First-principles data

Hf3Ni3Ge2Si [P-62m] by LDA => computed energy band gap 0.00 eV
SrCa3Hf4Sb8 [R-3m], at p = 2 GPa by HSE06 => computed energy band gap 0.00 eV
Mg4Pd6SnPb [C2/m] by HISS => computed energy band gap 0.00 eV
Hf4S [Pm-3m] by SCAN+rVV10 => computed energy band gap 0.00 eV
SnMoS4 [Cm] by LDA => computed energy band gap 0.00 eV
C4H12F4O2Se2Sn2 [P-1], +2.4% uniaxial deformation along [100] by HSE06+D3 => computed energy band gap 4.73 eV
VPtSe2Te2 [Cm], spins parallel by HISS => computed energy band gap 0.00 eV
C12H24N2Te2 [P-1] by MN12-SX => computed energy band gap 1.73 eV
La6AgAuO12 [C2/m], -3% (001) biaxial strain by r2SCAN => computed energy band gap 1.56 eV
Ru4CoPtAl6 [P4/mmm] by PBEsol => computed energy band gap 0.00 eV
AlSiO3 [P-31m], -2% uniaxial deformation along [1-100] by TASK => computed energy band gap 6.91 eV
palladium diselenide (PdSe2) [Pa-3] by HSE12 => computed energy band gap 0.00 eV [measured: PdSe2 (layered pentagonal, Pbca): band gap = 0.5 eV (optical transmission and reflection)]
LuAuO2 [R-3m] by AK13 => computed energy band gap 3.13 eV
LaAgSbF [P4/nmm], -1% uniaxial deformation along [001] by HSE06 => computed energy band gap 0.20 eV
InGaAl3Sb5 [Cm], -0.8% (001) biaxial strain by HSE06 => computed energy band gap 1.39 eV
SmPtGe [Cmcm] by HISS => computed energy band gap 0.00 eV
SrMg5Bi4 [P-3m1] by HSE06 => computed energy band gap 0.61 eV
Cu3Al2GaSe6 [C2] by r2SCAN0 => computed energy band gap 2.55 eV
Sc6MgZnO2 [Fm-3m], under biaxial strain of +1.6% in the (110) plane, other dimensions fixed by PBEsol => computed energy band gap 0.00 eV
Ba3RhC3N3 [P63/m], -1.6% uniaxial deformation along [11-20] by HSE06 => computed energy band gap 1.02 eV
Au2Pb5 [R-3m], at 0.5 GPa by HISS+SOC => computed energy band gap 0.00 eV
Th3P4-type La3S4 by HISS => computed energy band gap 0.00 eV
Nb2TaSiGe5 [C2] by r2SCAN => computed energy band gap 0.00 eV
1T-niobium ditelluride by HSE06+D3(BJ) => computed energy band gap 0.00 eV [measured: NbTe2 (C2/m): band gap = 0 eV (a metal, no gap)]
Ga5NAs3Sb [R3m] by WC => computed energy band gap 0.00 eV
Mg2ScWO6 [R3] by mBEEF => computed energy band gap 0.00 eV
Ag2CdSnTeS2Se [Cm], -1.2% uniaxial deformation along [010] by WC => computed energy band gap 0.00 eV
KNaCdSnS4 [I-4], I-4 ordering, 33% unlike pairs by WC => computed energy band gap 0.28 eV
AlB2N2Sb [P3m1] by HSE06 => computed energy band gap 0.00 eV
C4H8N2OS [P21/c] by HSE06+D3(BJ) => computed energy band gap 4.15 eV
InSnBi [Pnma], +0.5% (010) biaxial strain by AM05 => computed energy band gap 0.00 eV
lutetium chloride (LuCl3) [P63/m] by LMBJ => computed energy band gap 5.45 eV